Calculated properties

As measured, bulk PbFCl (P4/nmm) has an optical gap of 4.59 eV (single crystal, transmission edge). Within HSE06@PBE, the (100) face of matlockite (PbFCl) (10.2 Å film) is found to have a computed direct band gap of 4.631 eV.
As measured, bulk RbBr (Fm-3m) has a band gap of 7.7 eV (single crystal). Within HSE06@PBE, the (110) face of RbBr (rubidium bromide) (space group Pm-3m) (11.2 Å film) is found to have a computed direct band gap of 4.927 eV.
A 2D slab of SbGaSe2Te (space group C2/m) (2 layers) was studied in DFT-LDA, where its computed direct band gap equals 0.414 eV.
As measured, bulk Bi2O3 (β, tetragonal, P-421c) has a band gap of 2.58 eV. Within HSE06@PBE, the (0001) surface of Bi2O3 (space group R-3c) (9.2 Å film) is found to have a computed direct band gap of 3.163 eV.
A slab model of the (001) surface of MgTe (magnesium telluride) (about 12 Å thick) was studied in HSE06@PBE, where its computed direct band gap equals 1.717 eV.
Within GGA-PBEsol, a slab model of the (110) surface of GaBi (gallium bismuthide) (about 9 Å thick) (remark: doubtful: the gap is so narrow that the bands may be crossed or inverted) is found to have a computed direct band gap of 0.195 eV.
A 2D slab of Hf2TiS6 (space group C2/m) (2 layers) was studied in PBE+D3(BJ), where its computed direct band gap equals 0.554 eV.
Within HSE06@PBE, a sheet of SnPt2S3Se3 (space group Cm) (1 layer) is found to have a computed direct band gap of 2.097 eV.
Within HSE06@PBE, the (001) surface of CsGaS2-mC16 (space group C2/c) (8.3 Å film) is found to have a computed direct band gap of 3.609 eV.
A 2D slab of In2SeS (space group P-3m1) (2 layers) was studied in PBE+D3(BJ)-ATM, where its computed direct band gap equals 1.258 eV.
Within HSE06@PBE, Al2PAs(11-20) surface (space group R3m) (7.9 Å film) is found to have a computed direct band gap of 2.289 eV.
When bulk MgLiBi (antifluorite type, F-43m) is measured, the band gap is 0.4 eV. MgLiBi(110) surface (space group F-43m) (4.6 Å film) was studied in GGA-PBE (remark: doubtful: the cells may differ in a second way, such as a distortion that only some of them made, so their differences needn't come from the stated change), where its computed direct band gap equals 1.133 eV.
In experiments on bulk PbS0.5Se0.5 (alloy, Fm-3m), the band gap is 0.33 eV (300 K). Pb2SSe(11-20) surface (space group R-3m) (4.2 Å film) was studied in GGA-PBE, where its computed direct band gap equals 1.841 eV.
Measurements on AlP (phase not stated) find a smallest direct gap of 3.62 eV (77 K). Within GGA-PBEsol, 2H-aluminum phosphide is found to have a computed direct band gap of 2.316 eV.
A sheet of SnSSe (space group P63mc) (1 layer) was studied in rev-vdW-DF2, where its computed direct band gap equals 1.302 eV.
Within PW91, wurtzite tin carbide(10-10) surface (space group P6_3mc) (9.2 Å film, hydrogen-capped) is found to have a computed direct band gap of 2.144 eV.
Within GGA-PBE, the (100) surface of Cd2ZnTe3 (space group I-4m2) (6.9 Å film) is found to have a computed direct band gap of 1.456 eV.
Cd2ZnS2Se (space group Imm2) was studied in HSE, where its computed direct band gap equals 2.227 eV.
Experiment gives bulk ScN (rock-salt, Fm-3m) a smallest direct gap of 2.1 eV. Within GGA-PBE, h-scandium nitride(11-20) surface (space group P6_3/mmc) (9.2 Å film) is found to have a computed direct band gap of 0.865 eV.
Within HSE06@PBE, a 2D slab of As2SSe2 (space group Cm) (2 layers) is found to have a computed direct band gap of 1.440 eV.
CaPbS2 (space group R-3m) was studied in HSE06@PBE, where its computed direct band gap equals 2.352 eV.
A 2D slab of Sn2PtS2Se4 (space group Cm) (2 layers) was studied in vdW-DF-cx, where its computed direct band gap equals 0.882 eV.
Experiment gives WSSe (alloy, P63/mmc) an optical gap of 1.77 eV (1 layer, micro-photoluminescence peak). A 2D slab of WSSe (space group Cm) (1 layer) was studied in HSE06@PBE, where its computed direct band gap equals 2.204 eV.
The (001) face of NaH (sodium hydride) (space group Fm-3m) (12.0 Å film) was studied in HSE06@PBE, where its computed direct band gap equals 4.875 eV.